Simulation summary

* Ni2AlAs (space group Pmc2_1): MACE-MPA-0 (machine-learned potential) (remark: without LO-TO splitting) highest Γ-point phonon frequency 309 cm-1
* Ti2CO2 (space group I-4m2), As substituting for C, 1 in 5: DFT (LDA) calculated widest band gap in the vicinity of the Fermi level 0.621 eV, calculated HOMO-LUMO gap 0.000 eV
* BaSr3F4I4, nanosheet: DFT (PBEsol) average two-dimensional elastic modulus E_2D 45.78 N/m
* thallium thiogallate (space group P3m1), nanosheet, 2 layers: DFT (LDA) calculated energy band gap 0.37 eV; vs measured: bulk TlGaS2 (monoclinic layered, C2/c): band gap 2.55 eV (10 K)
* thenardite (disodium sulfate) (space group Fddd), (010) surface plane, 4.9 Å film: rSCAN E_vac − E_VBM 6.82 eV
* CuPt-ordered GaAlAs2 (space group R3m): PET-OMat-S (machine-learned potential) formation energy -0.41 eV per atom
* Al3InP2Sb2 (space group Cm), (010) surface plane, 10.6 Å film: DFT (PBE) electron affinity χ 4.28 eV
* CoNiCu2 (space group I-4m2), (100) surface plane, 5.3 Å film: SevenNet-0 (machine-learned potential) specific surface energy 1.68 J/m^2
* FeB-type manganese monoboride (space group Pnma): DFT (PBE) a 5.441 angstrom, b lattice parameter 2.981 angstrom, c 4.112 angstrom, mass per unit volume 6.548 g/cc, mean nearest-neighbour (NN) spacing 1.982 angstrom, smallest interatomic separation 1.803 angstrom; vs measured: a = 5.539, b = 2.962, c = 4.127 Å (single crystal, 295 K, single-crystal X-ray diffraction, on the paper's own axes), density 6.2 g/cm³ (288 K)
* Cd2ZnTe3 (space group P3m1), (11-20) surface plane, 4.6 Å film: DFT (PBE) specific surface energy 0.15 J/m^2
* SnCdSeTe (space group R3m), (11-20) surface plane, 4.3 Å film: DFT (r2SCAN) electron affinity χ 3.51 eV
* Sc2AlN3 (space group Immm), (001) surface plane, 18.3 Å film: LAK electron affinity χ 2.49 eV